Compound  Space group  System  Functional  Remark  Calculated smallest direct gap [eV]  observed
Sc₂InAlN₄  R3̄m  (112̄0) face, 6.3 Å film  PBE0  -  2.352  -
Ga₂AlAs₃  P3m1  (112̄0) face, 4.0 Å film  HSE06@PBE  -  2.541  -
lithium niobate (LiNbO₃)  -  (0001) slab, about 9 Å thick, with K for the outermost Li  HSE06@PBE  -  4.220  -
InAl₂PAs₂  Imm2  (100) face, 6.1 Å film  HSE06  -  1.305  -
aluminum monoxycarbide (Al₂CO)  P6̄m2  -  HSEsol  -  2.866  -
CdHgSSe  R3m  (112̄0) face, 4.2 Å film  LDA  -  1.749  -
CdPbSSe  R3m  -  HSE06@PBE  -  1.410  -
Sn2Ge3Se2Te3  Cm  (010) surface, 6.3 Å film  GGA-PBE  -  0.269  -
rock-salt ytterbium monosulfide  -  (001) face, 17.0 Å film  HSEsol  4f levels left out  2.718  -
lonsdaleite (carbon)  P6₃/mmc  -  PBE0@PBE  -  6.970  C (diamond, Fd-3m): smallest direct gap 7.3 eV (Γ25'v to Γ15c)
CdHgTe₂  Pmc2₁  (110) face, 8.0 Å film  GGA-PBEsol  -  0.980  -
TeSe  C2  (100) surface, 11.1 Å film  GGA-PBE  -  0.326  bulk Se0.5Te0.5 (alloy, P3121): optical gap 0.75 eV (approximate, nominal composition, optical absorption)
rock-salt cesium chloride  Fm3̄m  -  GGA-PBE  -  4.866  CsCl (Pm-3m): band gap 8.3 eV
Ga2Te3  Cc  -  LDA  -  0.514  -
rhombohedral molybdenum disulfide  -  isolated sheet, 1 layer  LDA  -  1.703  -
zinc-blende hafnium carbide  -  (110) face, 14.1 Å film  HSE06@PBE  -  1.103  -
anatase-type zirconia  -  (001) face, 5.3 Å film  HSE06@PBE  -  5.740  bulk ZrO2 (monoclinic, P21/c): smallest direct gap 5.3 eV (electron energy loss spectroscopy)
TiO2(B)  C2/m  -  GGA-PBEsol  -  3.032  TiO2 (anatase, I41/amd): smallest direct gap 3.98 eV (experiment quoted from earlier work)
diamond-cubic germanium  -  (110) face, 6.0 Å film, hydrogen-capped  RPBE  -  1.395  -
MgZnF4  P-421m  (100) surface, 9.5 Å film  GGA-PBE  -  4.541  -
In2GaPAs2  P3m1  (11-20) surface, 8.3 Å film  HSE06  -  1.821  -
NaBiF4  R-3m  (11-20) surface, 8.0 Å film  LDA  -  4.296  -
InAlTe₃  Cm  isolated sheet, 1 layer  PBE+D3(BJ)  doubtful: the gap is so narrow that the bands may be crossed or inverted  0.762  -
NaCl-type strontium oxide  -  (001) face, 7.8 Å film  HSE06@PBE  -  3.734  SrO (Fm-3m): smallest direct gap 5.79 eV (at X, at an unstated temperature, by optical measurements, on a single crystal)